[r²SCAN] SnSi3 [P3m1], biaxial ε∥ = -0.75%, (0001) plane: a = 3.995 Å, unit cell dimension c = 6.703 Å, crystal density = 3.637 g/cm³, average nearest-neighbor distance = 2.414 Å, shortest center-to-vertex distance in the Sn coordination polyhedron = 2.518 Å, largest Sn–ligand distance in the first coordination shell = 2.603 Å
[HSE06] K2GaScO4 [P2/m]: theoretical minimum direct band gap = 4.941 eV
[vdW-DF3-opt1] L12 Pd3Sn [Pm-3m] (remark: without LO-TO splitting): highest Γ-point phonon frequency = 212 1/cm
[N12] Rb3BrI2 [P-3m1]: elastic stiffness coefficient c13 = 7.37 GPa, elastic stiffness coefficient c33 = 14.40 GPa, elastic stiffness coefficient c44 = 7.71 GPa, isotropic Poisson ratio (VRH) = 0.268, speed of sound (longitudinal, polycrystalline) = 2.221 km s⁻¹, aggregate shear-wave velocity VS = 1.251 km s⁻¹
[MACE-MPA-0 (machine-learned potential)] Ga2O3 [Pbcn], +1% uniaxial strain along [001] (remark: without LO-TO splitting): highest Γ-point phonon frequency = 670 1/cm [experiment: unstrained Ga2O3 (beta, monoclinic, C2/m): highest zone-centre phonon 767.3 cm⁻¹ (293 K, polarized micro-Raman)]
[AM05] YNbO4 (yttrium niobate) [P2/c], 2.5 GPa: atomic volume = 12 Å3/atom [experiment: YNbO4 (C2/c) at ambient pressure: volume 12.22 Å³/atom (diffraction)]
[r²SCAN] In2SnS [I-42d]: a = 6.234 Å, unit cell dimension c = 12.79 Å, crystal density = 5.083 g/cm³, average nearest-neighbor distance = 2.695 Å, shortest center-to-vertex distance in the S coordination polyhedron = 2.665 Å, largest S–ligand distance in the first coordination shell = 2.665 Å
[r²SCAN+D3(BJ)] MgBiSbF8 [Cm] (remark: without LO-TO splitting): highest Γ-point phonon frequency = 545 1/cm